Calculated properties

At the DFT-LDA level, Ti$_{2}$CTeSe in No. 63 (remark: doubtful: it includes the strain energy of another functional's geometry) shows an E$_{mix}$ (ref. Ti$_{2}$CTe$_{2}$ and Ti$_{2}$CSe$_{2}$, both I4/mmm) of 5.155 meV/atom.

According to PET-OMat-S (machine-learned potential), AlInGa4P3As3 in P1, triclinic has a formation energy from the elements of -0.36 eV per atom.

According to DFT-LDA, the TaNbN$_{2}$(100) surface in No. 44 (7.3 Å film) has a theoretical band gap E$_{g}$ of 0.00 eV.

At the r²SCAN level, the ZrTaIr$_{2}$Si$_{2}$(100) surface in No. 31 (3.9 Å film) (remark: doubtful: it includes the strain energy of another functional's geometry) shows a surface energy per unit area of 2.45 J/m².

At the PET-MAD-S 1.6 (machine-learned potential) level, AlIn5P2As3Sb in P1 shows an average volume per atom of 27.5 Å3/atom.

According to r²SCAN, Mo$_{6}$RhNi in No. 200 has a theoretical band gap E$_{g}$ of 0.00 eV.

At the DFT-LDA level, OsCoSb4 in P2/m (remark: without LO-TO splitting) shows a maximum zone-center phonon frequency (no LO-TO splitting) of 260 cm^-1.

At the MS2 level, Cd3SSeTe in P3m1 (remark: doubtful: it includes the strain energy of another functional's geometry) shows a formation energy from the elements of -0.51 eV per atom.

According to DFT-LDA, Li$_{2}$ZrMoO$_{6}$ in No. 148 has a static ε$_{r}$ of 131.6.

According to GGA-PBEsol, the B1 lutetium monosulfide(110) surface (11.3 Å film) has a work function Φ of 3.10 eV.

According to r²SCAN, a Si substitutional on In (Si$_{In}$) (site 1 of 2) in InGaAlSb$_{3}$ in No. 1 (1 in 4) has a theoretical energy gap between occupied and unoccupied states of 0.000 eV and a theoretical max. energy gap near E$_{F}$ of 0.205 eV.

According to DFT-LDA, a two-dimensional crystal of SnGeBi$_{4}$Te$_{8}$ in No. 12 (1 layer) has an ionisation energy of 5.19 eV.

At the r²SCAN+SOC level, a thin (010)-oriented layer of Pd$_{3}$P (about 7 Å thick, with Au for the outermost Pd) shows a work function Φ of 5.02 eV.

At the r²SCAN level, a two-dimensional crystal of WSSe in No. 160 (4 layers) (remark: doubtful) shows a conduction band minimum below the vacuum level of 5.76 eV.

According to GGA-PBEsol, Ga$_{4}$PAs$_{2}$Sb in No. 6 has an average volume per atom of 23.4 Å3/atom.

According to optB88-vdW, a Sn substitutional on Si (Sn$_{Si}$) in Si$_{4}$GeC$_{3}$ in No. 215 (1 in 16) (remark: doubtful) has a DOS within ~0.4 eV of E$_{F}$ of 0.101 states/eV per atom.

At the GGA-PBE level, a Zr substitutional on Nb (Zr$_{Nb}$) in rhombohedral potassium niobium oxide in No. 160 (1 in 7) shows a cell spin magnetic moment of 0.998 μB and a maximum site-projected spin moment of 0.065 μB.

According to r²SCAN+rVV10, a two-dimensional crystal of Pt$_{4}$SSe$_{7}$ in No. 6 (2 layers) (remark: doubtful) has a conduction band minimum below the vacuum level of 4.82 eV.

According to GGA-PBEsol, the (110) surface of B2 RuZr in Pm-3m (6.9 Å film) has a DOS within ~0.2 eV of E$_{F}$ of 0.823 states/eV per atom.

At the GGA-PBEsol level, TiNiGe in No. 62 shows an average volume per atom of 13.5 Å3/atom.

At the GGA-PBE level, a two-dimensional crystal of Ge$_{2}$S$_{2}$TeSe (remark: doubtful) shows a work function Φ of 4.97 eV.

According to HSE06@PBE, a two-dimensional crystal of bismuth telluride chloride in No. 186 (1 layer) has a theoretical band gap E$_{g}$ of 2.45 eV. As measured, BiTeCl (P63mc) has a band gap of 0.77 eV (an absorption edge that doping may raise slightly, at 5 K, by infrared transmission, on thin flakes).

According to GGA-PBE, a vanadium substitutional on Ge in phenacite-type germanium(IV) nitride (1 in 12) has an a of 8.183 angstrom, a c lattice constant of 3.135 angstrom, a mean dopant-site bond length (CN = 4) of 1.869 angstrom and a per-atom volume change ΔV/V$_{0}$ of 0.642 %.

At the AM05 level, a Sb substitutional on Pb (Sb$_{Pb}$) in PbSn$_{2}$SSe$_{2}$ in No. 156 (1 in 4) (remark: doubtful: it includes the strain energy of another functional's geometry) shows a substitution energy E$_{sub}$ of 1.24 eV.